Calculated properties

trigonal ordered Cd0.5Zn0.5S in P3m1, #156, ε_biax = -1.5% in the (0001) plane by Stillinger-Weber (force field) -> average volume per atom 21.7 Å³/atom
orthorhombic IrMoO5 in Amm2, #38, ε_biax = -1.5% in the (001) plane by PBE -> average volume per atom 13.0 Å³/atom
monoclinic Er2Ti6Fe7In15 in C2, #5 by PBE -> average volume per atom 18.9 Å³/atom
tetragonal ordered GaP0.5Sb0.5 in P-4m2, #115 by LDA -> average volume per atom 23.6 Å³/atom
hexagonal TiCoSi in P-62m, #189, ε_biax = -1.5% in the (0001) plane by PET-OMat-S (machine-learned potential) -> average volume per atom 12.8 Å³/atom
KScZr2O6 in Pmm2 by PET-OMAD-S (machine-learned potential) -> average volume per atom 14.1 Å³/atom
trigonal YLaO3 in P3m1, #156 by r2SCAN -> average volume per atom 15.0 Å³/atom
monoclinic ordered Ta0.125Nb0.875C in P2/m, #10, ε_biax = -1% in the (001) plane by PET-OMat-S (machine-learned potential) -> average volume per atom 11.3 Å³/atom
cubic V4GaS8 in F-43m, #216, ε_biax = -0.8% in the (110) plane by PBEsol -> average volume per atom 16.7 Å³/atom [lab value: unstrained V4GaS8 (F-43m): volume 17.34 Å³/atom (diffraction)]
Mg3Cd4HgSe8 in Pm, +1% biaxial strain in the (010) plane by LDA -> average volume per atom 26.7 Å³/atom
Co5Pd3 in Pm, -0.5% biaxial strain in the (100) plane by MEAM (force field) -> average volume per atom 12.5 Å³/atom
orthorhombic Sb2SSeI2 in Pmn21, #31, +1.2% uniaxial deformation along [010] by MACE-MPA-0+D3(BJ) (machine-learned potential) -> average volume per atom 31.1 Å³/atom
orthorhombic ZrO2 in Pbca, #61 by PBE -> average volume per atom 13.6 Å³/atom [lab value: ZrO2 (P21/c): volume 11.72 Å³/atom (diffraction)]
rock-salt SrTe in Fm-3m, #225 by r2SCAN -> average volume per atom 37.7 Å³/atom
trigonal IrCo2 in P3m1, #156, external pressure of 1.5 GPa by PBE -> average volume per atom 12.3 Å³/atom
tetragonal ScHf2TaO8 in I-4, #82 by PBE -> average volume per atom 11.2 Å³/atom